With GFN1-xTB (tight binding), we obtain for Ti2S3 [R-3] (-1.5% uniaxial strain along [11-20]) (remark: doubtful: it relaxed to a cell whose proportions differ from the given one's by over 8%) a density of states within about 0.2 eV of the Fermi level of 3.848 states/eV per atom, an energy relative to the unstrained cell of 1.130 meV/atom and a uniaxial stress, positive in tension of -1.379 GPa. With PBEsol, we obtain for CaIr2In9 [P6/mmm] (on the lattice of BaIr2In9) a density of states within about 0.4 eV of the Fermi level of 0.325 states/eV per atom. Calculations on Ti3Pd2PtGe2Si [Amm2] with MS-B86bl yield a volume of 15.2 Å³ per atom. Calculations on Te [No. 152] (+1.2% uniaxial strain parallel to [0001]) with r2SCAN yield an energy relative to the unstrained cell of 0.659 meV/atom and a uniaxial stress, positive in tension of 0.482 GPa. Calculations on Ba$_{2}$UNiO$_{6}$ [No. 225] with LMBJ yield a largest spin moment on one atom of 1.753 μB. Calculations on Mn$_{3}$N$_{2}$ [No. 139] (ε = +3% along [001], all other strain components zero) with PBEsol+DMFT (remark: not the ground state) yield a largest lasting moment of a d shell in the paramagnet of 3.914 μB and a largest instantaneous moment of a d shell of 4.054 μB. Calculations on V$_{5}$Al$_{2}$C$_{3}$ [No. 166] with SevenNet-l3i5 (machine-learned potential) (remark: without LO-TO splitting) yield a highest zone-center phonon frequency of 641 cm⁻¹. Calculations on TiMo3S2Se4Te2 [P3m1] with r2SCAN+D3(BJ) yield a lattice constant a of 3.310 Å, a lattice constant c of 26.61 Å, a density of 6.387 g/cm³ and a mean distance to the nearest neighbour of 2.566 Å. With SevenNet-l3i5 (machine-learned potential), we obtain for hexagonal Ni$_{3}$N (ε$_{biax}$ = +3% in the (10$\bar{1}$0) plane) a volume of 10.0 Å³ per atom. With rev-vdW-DF2, we obtain for trippkeite CuAs$_{2}$O$_{4}$ (ε$_{biax}$ = -0.75% in the (110) plane) a net magnetic moment of 0.14 μB per atom. As measured, unstrained CuAs2O4 (tetragonal trippkeite (schafarzikite type), P42/mbc) has a saturation moment per atom of 0.15 μB (1.85 K, SQUID magnetization). With HSE06+D3, we obtain for C3H12AlN [R3m] (at 3 GPa) a calculated band gap of 6.77 eV. With HSE06+BSE, we obtain for ZnN$_{6}$ [No. 5] ((010) biaxial strain, ε$_{∥}$ = +2.4%, ε$_{⊥}$ = 0) a binding energy of the lowest direct exciton of 2.723 eV and an energy of the lowest bright exciton of 4.121 eV. Calculations on Hf$_{5}$Te$_{4}$ [No. 87] (shear strain of +3% between the [001] and [100] directions) with PBEsol yield a calculated band gap of 0.00 eV. With RS-DDH, we obtain for C$_{4}$H$_{9}$NO$_{4}$Se [No. 7] a calculated smallest direct gap of 7.252 eV. With HSE06, we obtain for Zr2WNb2C5 [R-3m] a calculated band gap of 0.00 eV. With HSE06, we obtain for TaRu$_{2}$Al$_{5}$ [No. 139] (6 GPa) a volume of 14.3 Å³ per atom. Calculations on LaPdAuSn2 [P4/nmm] (-0.75% uniaxial strain along [110]) with MVS yield a density of states within about 0.2 eV of the Fermi level of 0.364 states/eV per atom. Calculations on Ra$_{2}$LaOsO$_{6}$ [No. 225] (ε$_{biax}$ = +1% in the (001) plane) with HSE06 yield a net magnetic moment of 0.30 μB per atom. With r2SCAN, we obtain for C$_{10}$H$_{8}$Br$_{2}$Cl$_{2}$As$_{2}$Pt [No. 2] (remark: doubtful: it includes the strain energy of another functional's geometry) a formation energy of -0.04 eV per atom. With PET-MAD-S 1.6 (machine-learned potential), we obtain for Hf2TaB6 [P6/mmm] a bulk modulus of 217 GPa. With PET-OMAD-S+D3(BJ) (machine-learned potential), we obtain for RbAuSe [No. 63] (ε$_{biax}$ = +2% in the (001) plane) an energy relative to the unstrained cell of 3.053 meV/atom and a mean in-plane stress, positive in tension of 0.809 GPa. Calculations on Al$_{3}$BAs$_{3}$Sb [No. 38] (ε = -3% along [001], all other strain components zero) with PBEsol+D3 yield a calculated band gap of 0.70 eV. With MS0, we obtain for CrGa [Pm-3m] (+1.6% uniaxial strain along [111]) a density of states within about 0.4 eV of the Fermi level of 0.434 states/eV per atom and a largest spin moment on one atom of 3.458 μB. Calculations on Ba2YZrO6 [C2/m] (at 15 GPa) with r2SCAN (remark: doubtful: the average over energy may be far from the value at the Fermi level itself, and can even change the other way) yield a density of states within about 0.2 eV of the Fermi level of 1.036 states/eV per atom. With PBEsol, we obtain for Ti2V3Rh [R-3m] (on the lattice of Hf2V3Rh) an elastic constant C33 of 220.0 GPa, an elastic constant C44 of 67.07 GPa, a Poisson's ratio (Hill average) of 0.305, a longitudinal speed of sound in a polycrystal of 5.803 km/s, a transverse speed of sound in a polycrystal of 3.075 km/s and an elastic Debye temperature of 408.2 K. With r2SCAN, we obtain for Ag$_{7}$Ni$_{2}$ [No. 69] a density of 10.23 g/cm³, a mean distance to the nearest neighbour of 2.687 Å, a lattice constant a of 3.978 Å, a lattice constant b of 11.82 Å, a lattice constant c of 12.05 Å and a shortest distance from Ag to another atom of 2.648 Å. With HSE06+D3(BJ), we obtain for C8H7BrO2 [P-1] a calculated band gap of 3.49 eV. Calculations on Li2ZnSnS4 [Pc] with MACE-MPA-0 (machine-learned potential) yield a volume of 22.0 Å³ per atom. Calculations on MnRh$_{2}$In [No. 123] (ε$_{biax}$ = +1% in the (001) plane) with SevenNet-0 (machine-learned potential) yield a lowest optical phonon at the zone centre (negative if imaginary) of 113.7 cm⁻¹. Calculations on Ta$_{5}$AgIn$_{4}$ [No. 123] with LAK yield a calculated band gap of 0.00 eV. Calculations on HfNi$_{4}$S$_{4}$ [No. 121] with r2SCAN yield a volume of 16.4 Å³ per atom. With PBEsol, we obtain for LuSF [No. 166] (shear strain of +1.12% between the [0001] and [11$\bar{2}$0] directions) a static dielectric constant of 14.9.